Calculated properties

1. rutile TiO2 [P42/mnm], -1.5% biaxial strain in the (110) plane: LDA energy relative to the unstrained cell 10.14 meV/atom, mean in-plane stress, positive in tension -10.55 GPa
2. ordered Zr0.75Ti0.25N [R-3m], (0001) in-plane biaxial strain of -1%: PBEsol volume 11 Å³/atom
3. Ti2AlLiO6 [P4/mmm]: SevenNet-0 (machine-learned potential) lowest optical phonon at the zone centre (negative if imaginary) -316.6 cm⁻¹
4. MgZn2-type Mn2Th, under +1.5% shear between [0001] and [1-100]: MACE-MPA-0 (machine-learned potential) energy relative to the unstrained cell 0.220 meV/atom, shear stress 0.270 GPa
5. Hf2Ba2P3Br3 [P-6m2]: PBEsol lattice constant a 6.921 Å, lattice constant c 6.351 Å, density 6.078 g/cm³, mean distance to the nearest neighbour 2.790 Å
6. K2NiF4-type Ca2SiO4: r2SCAN formation energy -3.2 eV/atom; vs lab value: Ca2SiO4 (phase not stated): formation enthalpy -538 kcal/mol (298 K)
7. B2 RhY: PBEsol (remark: doubtful) density of states within about 0.2 eV of the Fermi level 0.562 states/eV per atom, mean Fermi velocity 4.787 10⁵ m/s
8. hcp Ni [P63/mmc]: r2SCAN (remark: doubtful) net magnetic moment 0.8 μB/atom; vs lab value: Ni (Fm-3m): saturation moment per atom 0.6 μB (bulk value)
9. Sb4AlGaN6 [Cm]: r2SCAN (remark: doubtful) formation energy 0.0 eV/atom
10. HfZrMo2O8 [C222]: AM05 net magnetic moment 0.3 μB/atom
11. Na5In3O4 [I4/mmm]: SevenNet-0 (machine-learned potential) volume 18 Å³/atom
12. Fe3AlB [Pm-3m]: PBE density 6.133 g/cm³, mean distance to the nearest neighbour 2.066 Å, lattice constant a 3.817 Å, mean distance from the Fe site to its 2 nearest neighbours 1.908 Å
13. ordered Ga1.5In0.5O3 [Cm], at 4 gigapascals: HSE06@PBE calculated band gap 3.2 eV; vs lab value: Ga1.5In0.5O3 (alloy, monoclinic beta-Ga2O3 type (dominant), C2/m): band gap 4.55 eV (film)
14. ordered Sn0.25Ge0.75 [P-3m1], (0001) in-plane biaxial strain of +3%: GFN1-xTB (tight binding) lowest optical phonon at the zone centre (negative if imaginary) 32.83 cm⁻¹
15. GeSi2N4 [P2_1/m], (001) in-plane biaxial strain of +1.6%, no out-of-plane cell relaxation: HSE06@PBE calculated smallest direct gap 4.844 eV
16. NbInPb2O6 [Amm2]: HSE06 calculated smallest direct gap 4.012 eV
17. Fe2BiScO6 [R3]: rSCAN net magnetic moment 0.0 μB/atom
18. CdHgSSe [R3m], -1% biaxial strain in the (0001) plane: PBEsol lattice constant a 4.195 Å, lattice constant c 20.91 Å, density 6.629 g/cm³, mean distance to the nearest neighbour 2.553 Å, shortest distance from S to its first shell of neighbours 2.521 Å, longest distance from S to its first shell of neighbours 2.559 Å
19. Hf3SrBa2O9 [Cmmm]: MACE-MPA-0 (machine-learned potential) volume 15 Å³/atom
20. MgGeN2 [P3m1], -1% biaxial strain in the (0001) plane: PBE volume 12 Å³/atom
21. SiV2MoO10, 2D form, uniaxial strain of +3% in the sheet plane, transverse to the shortest primitive vector: PET-OMat-S (machine-learned potential) energy relative to the unstrained cell 2.733 meV/atom, uniaxial stress, positive in tension 1.138 N/m
22. B2 RbF: PBE volume 21 Å³/atom; vs lab value: RbF (Fm-3m): volume 22.43 Å³/atom (diffraction)
23. D022 Al3Nb, [001] axis strained by +3.6%, remaining dimensions unchanged: PBEsol density of states within about 0.2 eV of the Fermi level 0.147 states/eV per atom, energy relative to the unstrained cell 16.54 meV/atom, uniaxial stress, positive in tension 9.306 GPa
24. Cd5HgZn2Se8 [P3m1], +1% uniaxial strain along [0001]: SevenNet-l3i5+D3(BJ) (machine-learned potential) energy relative to the unstrained cell 0.500 meV/atom, uniaxial stress, positive in tension 0.589 GPa
25. Ga2YN3 [Cmcm]: HSE06 calculated band gap 1.7 eV
26. Sn4Ni3 [C2/m], (001) in-plane biaxial strain of +1%: PBEsol density of states within about 0.2 eV of the Fermi level 0.462 states/eV per atom
27. ordered Hf0.6Zr0.4S2 [P-3m1]: MACE-MPA-0+D3(BJ) (machine-learned potential) volume 22 Å³/atom
28. Zn3CdS3Se [R3m], (0001) in-plane biaxial strain of +2%: PBEsol strain normal to the (0001) plane -1.444 %
29. NiFeCl4 [Cmmm]: r2SCAN net magnetic moment 0.3 μB/atom
30. NiTaSi [F-43m]: revPBE lowest optical phonon at the zone centre (negative if imaginary) 227.6 cm⁻¹
31. MgAl2 [Fd-3m]: PBEsol lowest optical phonon at the zone centre (negative if imaginary) 114.2 cm⁻¹
32. InLu2Mg [Fm-3m]: MACE-MPA-0 (machine-learned potential) formation energy -0.3 eV/atom